Computed values

PTa(11$\bar{2}$0) (space group P$\bar{6}$m2), 11.6 Å film by DFT-PBEsol => density of states within about 0.2 eV of the Fermi level 0.434 states/eV per atom
Ba2LaTaO6 (space group C2/m), (010) surface, 12.1 Å film by RPBE (remark: doubtful: it includes the strain energy of another functional's geometry) => surface energy 0.88 J/m2
Br$_{5}$Cd$_{4}$Cl$_{2}$I, 2D slab by DFT (LDA) (remark: doubtful) => electron affinity 3.87 eV
ordered GeS$_{1.5}$Se$_{0.5}$, 2D slab by DFT-HSE06 (remark: doubtful) => ionization energy 6.62 eV
perovskite CrO$_{3}$Y(100), 5.6 Å film by DFT-PBE (remark: not the ground state) => electron affinity 3.36 eV
TiTaNbC3 (space group I4mm), neutral C vacancy (next to 1 Nb, 1 Ta and 4 Ti), 30-atom cell by DFT (LDA) => density of states within about 0.4 eV of the Fermi level 0.327 states/eV per atom
BiSb3Te6 (space group Cm), neutral Te vacancy (site 6 of 6), 30-atom cell, from the pure elements by revPBE+D3 (remark: doubtful: it includes the strain energy of another functional's geometry) => formation energy 1.87 eV
corundum-type In$_{2}$O$_{3}$(0001), 4.9 Å film by DFT-r2SCAN => mean distance to the nearest neighbour 2.031 Å, distance between the film's outermost nuclei 3.181 Å, shortest distance between two atoms 1.998 Å
HfZr2N3 (space group P-3m1), (10-10) surface, 11.1 Å film by DFT-PBEsol => work function 3.81 eV
Al$_{4}$NiPt$_{3}$ (space group R3), neutral vacancy on the Ni sublattice, under -0.5% of biaxial strain in the (0001) plane ({111} on the underlying cubic axes), 32-atom cell, from the pure elements by DFT-PBEsol => formation energy 1.22 eV
HgTe$_{6}$Zn$_{5}$(010) (space group Cm), 6.5 Å film by HSE06@PBE => electron affinity 3.40 eV
hexagonal Br$_{3}$CdCs(10$\bar{1}$0), 6.6 Å film by HSE06@PBE => ionization energy 6.51 eV
N$_{6}$NbTa$_{4}$V (space group P3) by SCAN => volume 11.0 Å³/atom
GeSb$_{2}$Te$_{4}$, 2D slab by HSE06@PBE => electron affinity 3.96 eV
B2 RuAl (space group Pm-3m), (110) surface, 8.4 Å film by MACE-MPA-0 (machine-learned potential) => surface energy 2.28 J/m2
AuHf$_{2}$ (space group I4/mmm), substitutional Nb on the Hf site, 10% Nb by DFT-PBE => lattice constant a 3.245 Å, lattice constant c 11.65 Å, mean distance from the doped site to its 12 nearest neighbours 3.084 Å, change in volume per atom -0.963 %
Si$_{6}$VW$_{2}$(010) (space group Immm), 7.8 Å film by DFT-PBE => work function 4.42 eV
In4NSb3 (space group P-4m2), Cd substituting for In (next to 2 N), 25% Cd by DFT-PBEsol => density of states within about 0.4 eV of the Fermi level 0.228 states/eV per atom
NbSc(11$\bar{2}$0) (space group P$\bar{6}$m2), 6.1 Å film by PBEsol+SOC => work function 3.20 eV
NiRuSi$_{4}$ (space group P4/mmm) by PET-OMat-S (machine-learned potential) => bulk modulus 152 GPa
BN (space group F$\bar{4}$3m) by PET-OMAD-S+D3(BJ) (machine-learned potential) => longitudinal speed of sound in a polycrystal 15.26 km/s, transverse speed of sound in a polycrystal 9.808 km/s, elastic Debye temperature 1786 K; vs measured: longitudinal speed of sound 16000 m/s (zinc blende, orientational average, inelastic X-ray scattering), transverse speed of sound 11200 m/s (zinc blende, orientational average, inelastic X-ray scattering), Debye temperature 1700 K (zincblende, derived from infrared spectrum, infrared spectroscopy)
CdPbTe$_{2}$ (space group R$\bar{3}$m) by DFT-PBE => lattice constant a 4.491 Å, lattice constant c 21.93 Å
NiPtRu$_{2}$ (space group Cm) by DFT (LDA) => calculated band gap 0.00 eV
NbO$_{4}$Y (space group P2$_{1}$), neutral vacancy on the Nb sublattice, 24-atom cell by HSE06@PBE (remark: doubtful) => calculated widest gap near the Fermi level 2.474 eV; vs measured: undoped NbO4Y (monoclinic fergusonite, C2/c): band gap 4.56 eV (powder, 300 K, diffuse reflectance)